Calculated properties

With PBE, we obtain for CdCu2Mg3Te6 (space group Pm) a formation energy of -0.45 eV per atom.
With PET-MAD-S 1.6 (machine-learned potential), we obtain for Au4In2Rb (space group I4/mcm) (+0.8% uniaxial strain along [001]) a V/N of 24.0 Å^3/atom. Experiment gives unstrained Au4In2Rb (I4/mcm) a volume of 23.06 Å³/atom (293 K, diffraction).
With mBJ, we obtain for In2SeTe (space group R3m) a mh* (harmonic average over directions) of 0.225 mₑ.
With r2SCAN+D3(BJ), we obtain for As4SSe (space group Pc) a near-Fermi-level density of states (DOS, window half-width ≈ 0.4 eV) of 0.295 states/eV per atom.
With PET-MAD-S 1.6 (machine-learned potential), we obtain for GaN5Sc4 (space group R-3m) a G_Hill of 137.3 GPa, an isotropic Young's modulus in the Voigt–Reuss–Hill (VRH) scheme of 338.8 GPa, a C11 of 427.4 GPa, a C12 of 123.1 GPa, a C13 of 94.63 GPa and a C33 of 431.6 GPa.
With HSE06, we obtain for GaSBr (space group Pmmn) a calculated minimum direct band gap of 2.379 eV.
Calculations on Mo2NbTa (space group Pmmm) with LAK yield a formation energy of -0.08 eV per atom.
With WC, we obtain for InAlBi2 (space group R-3m) a near-Fermi-level density of states (DOS, window half-width ≈ 0.2 eV) of 0.615 states/eV per atom and an average vF of 8.136 10⁵ m/s.
With PBEsol, we obtain for AgCo2Sn (space group F-43m) (remark: doubtful) a calculated density of 9.884 g/cm3.
With PET-OMAD-S (machine-learned potential), we obtain for aluminum antimonide (AlSb) (space group F-43m) a V/N of 29.2 Å^3/atom. Measurements on it find a volume of 28.86 Å³/atom (diffraction).
Calculations on manganese(II) oxide (MnO) (space group R-3m) (-1.5% biaxial strain in the (0001) plane, other dimensions held) with r2SCAN yield a net magnetic moment μ of 0.00 μB/atom.
Calculations on anti-Ruddlesden–Popper As2Ba4O (space group I4/mmm) with LDA yield a mh* (harmonic average over directions) of 0.266 mₑ.
With MACE-MPA-0 (machine-learned potential), we obtain for ClCo2N (space group P3m1) (remark: doubtful: it relaxed to a cell whose proportions differ from the given one's by over 8%) a G_Hill of 27.96 GPa, an isotropic Young's modulus in the Voigt–Reuss–Hill (VRH) scheme of 72.60 GPa, a C11 of 126.5 GPa, a C12 of 83.20 GPa, a C13 of 17.00 GPa and a C33 of 87.27 GPa.
Calculations on MgO4Zn3 (space group P3m1) (+1% biaxial strain in the (0001) plane) with r2SCAN yield a mh* (harmonic average over directions) of 0.760 mₑ, a ΔE vs. the undeformed cell of 1.635 meV per atom and an average in-plane stress (σxx + σyy)/2 (tensile > 0) of 2.187 GPa.
With r2SCAN+rVV10, we obtain for WPt3Si4 (space group Pm) a near-Fermi-level density of states (DOS, window half-width ≈ 0.2 eV) of 0.395 states/eV per atom.
With PBE, we obtain for rutile titanium dioxide (space group P4_2/mnm) (-1.6% uniaxial strain along [001]) a V/N of 10.6 Å^3/atom. In the lab, unstrained TiO2 (P42/mnm) shows a volume of 10.41 Å³/atom (diffraction).